Simulation summary

Formula & Symmetry & System & Theory & Remark & Result & expt. \\
\hline
MgV2O4 & Cmcm & - & DFT (PBEsol) & not the ground state & longitudinal acoustic velocity (polycrystalline average) 8.135 km s⁻¹; transverse sound velocity v$_{t}$ of the polycrystalline aggregate 4.315 km s⁻¹; Debye temperature (elastic) 683.7 K & - \\
Na$_{2}$VS$_{2}$F & C2/m & +1.12% shear deformation between [010] and [100] & DFT (PBEsol) & - & magnetic moment per atom 0.00 μ_B/atom & - \\
alpha-strontium metasilicate & - & -1.5% isotropic strain within the (010) plane & rigid-ion Morse (force field) & - & elastic strain energy 2.029 meV atom⁻¹; average in-plane normal stress (+ tensile, − compressive) -1.422 GPa & - \\
C7H6N4S & P-1 & at 1 GPa & DD-RSH-CAM & - & calculated bandgap 4.09 eV & - \\
Sr2VO4 & I4/mmm & on the lattice of Sr2SiO4 & DFT (PBEsol) & - & electronic density of states near the Fermi level (within about 0.2 eV) 0.293 states/eV per atom; spin polarisation near the Fermi level 79.79 %; maximum local spin moment 0.721 μ_B & - \\
Ag2CdSiS2Se2 & C2 & +1.6% uniaxial strain along [010] & HSE06 hybrid DFT & - & longest center-to-vertex distance in the Cd coordination polyhedron 2.680 Å; strain averaged over the two transverse directions -0.643 % & - \\
Fe$_{2}$Co$_{5}$ & Immm & - & r2SCAN meta-GGA & - & magnetic moment per atom 2.03 μ_B/atom & - \\
Hf3Co2Ni2Si5 & Pmm2 & at 12 GPa & DFT (PBEsol) & - & average volume per atom 14.1 Å3/atom & - \\
Mn$_{2}$Co$_{3}$Sn & P$\bar{3}$m1 & - & MACE-MPA-0 (machine-learned potential) & - & bulk modulus B$_{0}$ 169 GPa & - \\
TiSn3S4Se4 & Pm & - & SCAN+rVV10 & - & calculated bandgap 0.00 eV & - \\
Mo$_{2}$VS$_{6}$ & C2/m & - & rev-vdW-DF2 & - & average volume per atom 17.9 Å3/atom & - \\
ZrTa3 & Fm-3m & on the lattice of TiTa3 & HSE06 hybrid DFT & - & calculated bandgap 0.00 eV & - \\
NbCo4Pt & F-43m & - & DFT-LDA & - & electronic density of states near the Fermi level (within about 0.2 eV) 1.674 states/eV per atom; spin polarisation near the Fermi level -61.01 %; Hill shear modulus 119.5 GPa; VRH-averaged elastic modulus E 312.7 GPa; elastic stiffness c11 431.3 GPa; elastic stiffness c12 192.3 GPa & - \\
Nb$_{2}$TaVGe$_{2}$ & Immm & lattice fixed to that of Zr$_{2}$TaVGe$_{2}$ & SG4 & - & electronic density of states near the Fermi level (within about 0.2 eV) 0.670 states/eV per atom & - \\
YFe$_{2}$S$_{6}$ & P$\bar{3}$1m & - & WC & - & electronic density of states near the Fermi level (within about 0.2 eV) 0.573 states/eV per atom; maximum local spin moment 0.000 μ_B & - \\
Co2RhAl4 & R-3m & - & DFT (PBEsol) & - & bulk modulus B$_{0}$ 161 GPa & - \\
Cd$_{2}$Hg$_{2}$S$_{3}$Se & Pm & -2.25% isotropic strain within the (010) plane & rSCAN & - & calculated minimum direct band gap 0.434 eV & - \\
Mg$_{3}$Pb$_{3}$Cu$_{4}$In$_{4}$ & Cm & ordered Cm structure with 88% unlike-atom pairs & DFT (PBEsol) & - & mass density 8.088 g/cm³; mean distance to the closest neighbouring atom 2.846 Å; cell length a 6.391 Å; cell parameter along the b axis 6.081 Å; cell parameter along the c axis 14.98 Å; angle between the a and c axes of the conventional cell 96.81 degrees & - \\
C$_{6}$H$_{2}$B$_{2}$Cl$_{2}$O$_{4}$ & P$\bar{1}$ & 6 GPa & DFT-LDA & - & calculated bandgap 2.77 eV & - \\
CuAg6Bi2 & P-62m & on the lattice of CuAg6Sb2 & r2SCAN meta-GGA & - & mean distance to the closest neighbouring atom 2.654 Å; average of the 9 shortest interatomic distances from the Bi site 2.961 Å & - \\
Mn$_{5}$Si$_{3}$ & P6$_{3}$/mcm & - & PET-MAD-S 1.6 (machine-learned potential) & - & average volume per atom 10.9 Å3/atom & volume 12.38 Å³/atom (diffraction) \\
CaPbSeO$_{6}$ & P312 & - & DD-PBE0 & - & calculated minimum direct band gap 3.811 eV & - \\
W$_{3}$Se$_{2}$Te$_{4}$ & P3m1 & [1$\bar{1}$00] axis strained uniaxially by -1.6% & r²SCAN+rVV10 & - & cell length a 3.418 Å; cell parameter along the c axis 21.59 Å; mass density 9.186 g/cm³; mean distance to the closest neighbouring atom 2.652 Å; shortest Se nearest-neighbour distance 2.553 Å; longest center-to-vertex distance in the Se coordination polyhedron 2.568 Å & - \\
Hf$_{4}$Ir$_{3}$RhPt$_{4}$Zn$_{4}$ & P$\bar{4}$3m & - & DFT (PBEsol) & - & electronic density of states near the Fermi level (within about 0.4 eV) 0.529 states/eV per atom & - \\